Simulation summary

| Crystal | Space group | Case | Method | Remark | Cell volume per atom [A^3/atom] | experimental value |
|---|---|---|---|---|---|---|
| hafnium monosulfide | I4$_1$md | - | r2SCAN+SOC | - | 17 | - |
| diplatinum silicide | P4/nmm | - | r²SCAN | - | 15 | Pt2Si (I4/mmm): volume 15.49 Å³/atom (diffraction) |
| PtZn$_3$ | P4/mmm | - | SCAN+rVV10 | - | 14 | - |
| W$_2$Mo$_2$Ge$_3$Si$_5$ | P4mm | - | SevenNet-l3i5 (machine-learned potential) | - | 14 | - |
| Al$_3$P$_2$Sb | I$\bar{4}$m2 | +1% isotropic strain within the (001) plane | LDA | - | 23 | - |
| SrAuP | P6$_3$/mmc | - | r²SCAN | - | 23 | - |
| LuWO4 | P2/c | +0.8% biaxial strain in the (010) plane | r2SCAN+D3(BJ) | - | 12 | - |
| AlB$_4$P$_4$Sb | I$\bar{4}$ | - | vdW-DF-cx | - | 15 | - |
| ScAgSe$_2$ | P$\bar{3}$m1 | - | r²SCAN | - | 22 | - |
| Mo$_3$N$_2$ | R$\bar{3}$c | - | r²SCAN | - | 11 | - |
| LaAu$_2$Al | R$\bar{3}$m | - | PBEsol | - | 22 | - |
| Hf$_2$VCN$_2$ | Cm | - | PET-OMat-S (machine-learned potential) | - | 11 | - |
| Cs$_4$HgP$_2$ | R$\bar{3}$m | - | PET-OMAD-S (machine-learned potential) | - | 43 | - |
| Hg$_2$Zn$_2$Se$_3$Te | Pm | - | Stillinger-Weber (force field) | - | 27 | - |
| PdIn | Pnma | - | PET-MAD-S 1.6 (machine-learned potential) | - | 18 | - |
| CaCd2ZnSe4 | R3m | at 4 GPa | PET-MAD-S 1.6 (machine-learned potential) | - | 27 | - |
| magnetite (triiron tetraoxide) | - | under 5 GPa | PBEsol | doubtful: the run may have ended in a false, metastable or unconverged electronic or spin state | 9 | Fe3O4 (Fd-3m) at ambient pressure: volume 10.58 Å³/atom (293 K, diffraction) |
| Heusler FeCo$_2$Ge | Fm$\bar{3}$m | +0.8% [111] uniaxial strain | HSE06 | - | 12 | - |
| lithium hexafluorophosphate | Fm$\bar{3}$m | - | LDA | - | 11 | - |
| GaAl$_2$P$_3$ | Imm2 | - | GFN1-xTB (tight binding) | - | 22 | - |
| Ta$_3$Cd | Cmmm | - | PBEsol | - | 18 | - |
| ReAlSi | P4/nmm | - | r2SCAN-L | - | 14 | - |
| CrMo2Pt6Zn3 | Cmmm | - | PBEsol | not the ground state | 14 | - |
| ZrRh$_2$ | P6$_3$/mmc | - | N12 | - | 16 | - |